Simulation summary

Within GGA-PBEsol, TiPdSi [Pnma] is found to have a unit cell dimension a of 6.285 Å, a unit-cell parameter b of 3.750 Å, a c-axis length of 7.355 Å, a volumetric mass density of 6.987 g cm⁻³ and a mean nearest-neighbor separation of 2.471 Å. As measured, TiPdSi (Pnma) has a = 6.324, b = 3.779, c = 7.394 Å (quoted from experiment, on the paper's own axes).
Within r²SCAN, hexagonal Laves phase Os₂Y (biaxially strained by +2.4% in the (0001) plane) is found to have a unit cell dimension a of 5.398 Å, a c-axis length of 8.621 Å, a volumetric mass density of 14.33 g cm⁻³, a mean nearest-neighbor separation of 2.780 Å, a shortest Y–X distance (X in the first shell) of 3.110 Å and a maximum first-shell bond length around yttrium of 3.320 Å. In the lab, unstrained Os2Y (MgZn2 type (C14), P63/mmc) shows a = 5.307, c = 8.786 Å.
ordered W₀.₅Mo₀.₅O₃ [P4/nmm] was studied in r²SCAN, where its unit cell dimension a equals 5.294 Å, its c-axis length equals 8.039 Å, its volumetric mass density equals 5.538 g cm⁻³ and its mean nearest-neighbor separation equals 1.813 Å.
Al₃Pd₄La [C2/m] was studied in r²SCAN, where its unit cell dimension a equals 7.426 Å, its unit-cell parameter b equals 4.287 Å, its c-axis length equals 9.226 Å, its volumetric mass density equals 7.574 g cm⁻³, its mean nearest-neighbor separation equals 2.619 Å and its conventional unit cell angle β equals 105.5 °.
CdZnGe2As4 [I-4] (+1.6% uniaxial strain along [001]) was studied in HSE, where its unit cell dimension a equals 5.803 Å, its c-axis length equals 11.47 Å, its volumetric mass density equals 5.352 g cm⁻³, its mean nearest-neighbor separation equals 2.475 Å, its shortest Cd–X distance (X in the first shell) equals 2.624 Å and its maximum first-shell bond length around cadmium equals 2.624 Å.
Within r²SCAN, Ni₆PdGe₄ [P3m1] is found to have a unit cell dimension a of 3.959 Å, a c-axis length of 10.48 Å, a volumetric mass density of 8.743 g cm⁻³ and a mean nearest-neighbor separation of 2.371 Å.
Within r²SCAN, MnRu4Pb3 [I4/mmm] is found to have a unit cell dimension a of 4.587 Å, a c-axis length of 12.90 Å, a volumetric mass density of 13.23 g cm⁻³, a mean nearest-neighbor separation of 2.777 Å, a shortest Mn–X distance (X in the first shell) of 2.785 Å and a maximum first-shell bond length around manganese of 2.785 Å.
Within HSE, ZrLiCsF₆ [P312] is found to have a unit cell dimension a of 5.505 Å, a c-axis length of 6.517 Å, a volumetric mass density of 3.350 g cm⁻³, a mean nearest-neighbor separation of 2.133 Å, a shortest Li–X distance (X in the first shell) of 2.074 Å and a maximum first-shell bond length around lithium of 2.074 Å.
Within r²SCAN, Ti3AlC2 [P63/mmc] (-1% biaxial strain in the (11-20) plane) is found to have a unit cell dimension a of 3.049 Å, a c-axis length of 18.45 Å, a volumetric mass density of 4.320 g cm⁻³, a mean nearest-neighbor separation of 2.212 Å, a shortest C–X distance (X in the first shell) of 2.058 Å and a maximum first-shell bond length around carbon of 2.190 Å. Experimentally, unstrained Ti3AlC2 (312 MAX phase, P63/mmc) has a density of 4.2 g/cm³. Experimentally, unstrained Ti3AlC2 (P63/mmc) has a = 3.07, c = 18.58 Å (polycrystal).
Within r²SCAN, Mg2Si [Fm-3m] (+0.8% uniaxial strain along [111]) is found to have a unit cell dimension a of 6.339 Å, a volumetric mass density of 2.000 g cm⁻³, a mean nearest-neighbor separation of 2.740 Å, a shortest Si–X distance (X in the first shell) of 2.740 Å, a maximum first-shell bond length around silicon of 2.760 Å and an average transverse strain of -0.129 %. When unstrained Mg2Si (cubic, Fm-3m) is measured, the density is 1.94 g/cm³ (298 K). When unstrained Mg2Si (fluorite, Fm-3m) is measured, a = 6.37 Å.
Within r²SCAN, Sn₂Cr [Fddd] is found to have a unit cell dimension a of 5.387 Å, a unit-cell parameter b of 9.241 Å, a c-axis length of 18.29 Å, a volumetric mass density of 8.447 g cm⁻³ and a mean nearest-neighbor separation of 2.734 Å. Experiment gives it a = 5.424, b = 9.428, c = 18.47 Å (diffraction, on the paper's own axes).
Within r²SCAN, Sr₂Ge₃Se₈ [C2/m] is found to have a unit cell dimension a of 14.85 Å, a unit-cell parameter b of 7.613 Å, a c-axis length of 6.539 Å, a volumetric mass density of 4.840 g cm⁻³, a mean nearest-neighbor separation of 2.619 Å and a conventional unit cell angle β of 108.0 °.